formula, symmetry, system, lab value, functional, remark, result
BeAl2O4, Pnma, -, "bulk modulus 242 GPa (olivine, single crystal, 300 K, isothermal, K' fixed at 4, natural sample, high-pressure X-ray diffraction)", r2SCAN, -, compression modulus 236 GPa
CsDyBi2Se5, Pnma, -, -, HSE06, 4f levels left out, theoretical direct gap Eg^dir 2.00 eV
YSc2O4, Cmcm, -, -, r2SCAN, -, theoretical Eg 0.00 eV
NiCu3Ga4Al4, P-43m, "wavelength: 633, thickness: 10", -, PBEsol, -, color coordinate difference a* − b* 15
LiBiS2, R-3m, wavelength: 248, -, HSE06 with independent particles, -, absorption coefficient α at λ = 248 nm from the HSE06 band structure 150.38 per μm; HSE06 high-frequency dielectric constant in the independent-particle approximation 8.81
2H-SiC, P63mc, temperature: 300, "SiC (6H, P63mc): thermal conductivity 273 W/(m K) (single crystal, along c, 300 K, semi-insulating)", HSE06, -, "lattice thermal conductivity along the c axis at 300 K (BTE, HSE06) 481.74 W/(m K)"
Sr3Ca2YAlSn5O18, "P2_1/m, #11", -, -, HSEsol, -, theoretical Eg 4.39 eV
MgRuN2, "Pna2_1, #33", -, -, HSE06, -, density ρ 5.18 g/cc; formation energy with respect to competing phases 299 meV/atom
LuMgCrO4, "Imma, #74", -, -, r2SCAN, -, compression modulus 153 GPa
InSnBi2, "P-4m2, #115", -, -, r2SCAN, -, logarithmic moment ω_log of the Eliashberg spectral function at the r2SCAN level 5.7 meV; intrinsic London penetration depth calculated with r²SCAN 59 nm; ξ_clean (r²SCAN) 6451 nm; twice the first moment of the Eliashberg function α²F(ω) in r2SCAN 28 meV²
Cs9Sc(BO3)4, C2, -, -, r2SCAN, -, density ρ 4.11 g/cc; formation energy with respect to competing phases 54 meV/atom; atomisation energy per atom 4.91 eV/atom
Ca3Y3Bi2Se4, "P-3m1, #164", -, -, "Meep, on r²SCAN", -, extinction ratio of the wire-grid polariser at a wavelength of 248 nm 36.5 dB; wire-grid polarizer transmittance at 248 nm 44 %
BaThIr4Ge4, "P4/mmm, #123", -, -, r2SCAN, -, compression modulus 107 GPa
SrZn2N2, "P-3m1, #164", -, band gap 1.6 eV (powder), HISS, -, theoretical electronic band gap at the HISS level 2.33 eV; offset of the lowest direct gap above the band gap calculated with HISS 0.00 eV
Cu2Zn3O5, "I-4m2, #119", -, -, r²SCAN+U, -, enthalpy of formation -1.31 eV/atom
LaGaN2, "P2_12_12_1, #19", -, -, r2SCAN, -, density ρ 6.83 g/cc; formation energy with respect to competing phases 128 meV/atom; atomisation energy per atom 5.07 eV/atom
HgBr2, "R-3m, #166", -, "HgBr2 (Cmc21): band gap 3.5 eV (end member of Hg(Br,I)2 series)", HSE06, -, theoretical direct gap Eg^dir 2.80 eV
CdZn3Sb8O16, "P2, #3", -, -, r²SCAN+rVV10, -, density ρ 5.86 g/cc; atomisation energy per atom 4.11 eV/atom
PdGa, "P2_13, #198", -, "volume 14.68 Å³/atom (295 K, diffraction)", r2SCAN, -, atomic volume 14.8 Å^3/atom
SrZn2Al2Ge2, R-3m, -, -, r2SCAN, -, enthalpy of formation -0.14 eV/atom
BaC6Te, "R3c, #161", -, -, r2SCAN, -, atomic volume 20.0 Å^3/atom
CdZnGa3As3S2, "Cm, #8", -, -, r2SCAN, -, net spin moment 0.00 μB/atom
V2Mo3O14, "Pna2_1, #33", -, -, r²SCAN+U, -, net spin moment 0.00 μB/atom
Sb2O2ClF(100) slab, "Pc, #7", -, -, r²SCAN+rVV10, -, surface formation energy 0.18 J/m²
YIrH6(10-10) slab, "R-3m, #166", -, -, r2SCAN, -, surface formation energy 0.43 J/m²
Cu3Au3Nb2Se8, R3m, -, -, HSE06, -, theoretical Eg 1.83 eV
Se8S, C2, -, -, r²SCAN+rVV10, -, atomic volume 26.6 Å^3/atom
CsKI2, Fd-3m, -, -, r²SCAN+rVV10, -, net spin moment 0.00 μB/atom
SrInGaAs2, "P6_3mc, #186", "gap: HSE06, wavelength: 365, period: 100, width: 30, height: 150", -, an index that was given by hand, "a lower bound, with an index that was given by hand", extinction ratio of the wire-grid polariser at a wavelength of 365 nm 67.6 dB
Cs4NiPdSbP3, "Amm2, #38", -, -, a fit to the RPA's screening (on r²SCAN's bands), -, inverse screening length 1.13 Å⁻¹
Hf3CoRh2Bi3, "Imm2, #44", -, -, "Meep, on r²SCAN with the gap of HSE06", -, extinction ratio of the wire-grid polariser at a wavelength of 365 nm 54.9 dB; wire-grid polarizer transmittance at 365 nm 57 %
Fe2GeS4(311) slab, "P-42m, #111", -, -, r2SCAN, -, surface formation energy 0.56 J/m²